Simulation summary

PET-OMAD-S (machine-learned potential) run on ordered Ga0.75Al0.25P [Amm2], biaxially strained by -2% in the (001) plane finished: average volume per atom = 19.8 Å³/atom
GGA-PBE run on rutile SnO2 [P42/mnm], +1.5% uniaxial strain along [001] finished: average volume per atom = 12.6 Å³/atom; vs expt.: unstrained SnO2 (P42/mnm): volume = 11.92 Å³/atom (diffraction)
SevenNet-0 (machine-learned potential) run on BaSrZrTiO6 [Pmmm] finished: average volume per atom = 13.9 Å³/atom
GGA-PBEsol run on lead germanide PbGe [P6_3mc] finished: average volume per atom = 31.5 Å³/atom
SevenNet-l3i5 (machine-learned potential) run on barium indium niobium oxide Ba2InNbO6 [P4/mmm], biaxially strained by +3% in the (001) plane finished: average volume per atom = 15.6 Å³/atom
MACE-MPA-0 (machine-learned potential) run on TaNbW2C2N2 [Pmm2], biaxially strained by +3% in the (001) plane finished: average volume per atom = 10.9 Å³/atom
SevenNet-0 (machine-learned potential) run on B-Ta2O5 finished: average volume per atom = 12.4 Å³/atom; vs expt.: Ta2O5 (Pmmm): volume = 12.73 Å³/atom (diffraction)
GFN1-xTB (tight binding) run on Al4P2AsSb [Pmm2], ε_[001] = +3%, uniaxial finished: average volume per atom = 22.4 Å³/atom
PET-OMat-S (machine-learned potential) run on SnSi5C4Ge2 [Pmm2] finished: average volume per atom = 14.5 Å³/atom
r²SCAN run on In3Al3P2Sb4 [P3m1], 2 GPa finished: average volume per atom = 28.1 Å³/atom
PBE+D3 run on gallium phosphide GaP finished: average volume per atom = 20.8 Å³/atom; vs expt.: volume = 20.24 Å³/atom (diffraction)
GGA-PBEsol run on ordered Hf0.5Zr0.5N [P-6m2], ε_[1-100] = -1.6%, uniaxial finished: average volume per atom = 11.5 Å³/atom
GGA-PBEsol run on lanthanum manganese aluminum selenide La2MnAlSe6 [P4/mmm] finished: average volume per atom = 22.8 Å³/atom
r²SCAN run on ordered W0.5Mo0.5O3 [P4/mmm], 5 GPa finished: average volume per atom = 13.5 Å³/atom
GFN1-xTB (tight binding) run on WMo2VSe8 [Pmm2] (remark: doubtful: it relaxed to a cell whose proportions differ from the given one's by over 8%) finished: average volume per atom = 18.7 Å³/atom
r²SCAN run on hcp Ru [P63/mmc] finished: average volume per atom = 13.5 Å³/atom; vs expt.: volume = 13.57 Å³/atom (diffraction)
r2SCAN+rVV10 run on In4S3Te3 [C2/m] finished: average volume per atom = 27.8 Å³/atom
rev-vdW-DF2 run on In2Al4N5Sb [P3m1] finished: average volume per atom = 14.5 Å³/atom
PET-OMat-S (machine-learned potential) run on BaPdF4 [I4/mcm] finished: average volume per atom = 18.1 Å³/atom
GGA-PBE run on barium zirconium tin oxide Ba2ZrSnO6 [P4/mmm], biaxially strained by -1.2% in the (001) plane finished: average volume per atom = 14.6 Å³/atom
rev-vdW-DF2 run on tantalum tungsten selenide TaWSe4 [P-6m2] finished: average volume per atom = 21.3 Å³/atom
PET-MAD-S 1.6 (machine-learned potential) run on potassium zirconium tungsten oxide K2ZrWO6 [P4/mmm], biaxially strained by -0.8% in the (100) plane finished: average volume per atom = 13.2 Å³/atom
GGA-PBEsol run on InAlO3 [Pm-3m] finished: average volume per atom = 9.9 Å³/atom
LDA run on Ba2TiSnO6 [P4/mmm] finished: average volume per atom = 13.1 Å³/atom